crystal; symmetry; measured; theory; result
TaSi2; I4/mmm; TaSi2 (P6422): volume = 14.47 Å³/atom (diffraction); PBE; cell volume per atom 15 Å^3/atom
Si: the Si(001) surface with 1 Ge, 1 P and 3 H added, structure 8e1bbb; -; -; PBEsol; energy relative to the initial configuration -1.59 eV
NpNBr; P4/nmm; -; r2SCAN; ΔEf -1.8 eV atom⁻¹
PuS; R-3m; PuS (Fm-3m): density = 10.6 g/cm³ (100% theoretical density); r2SCAN; "ρ 10.34 g cm⁻³; energy above the convex hull of competing phases -200 meV per atom; atomization energy per atom 5.28 eV atom⁻¹; D(EF) 0.45 per eV per atom"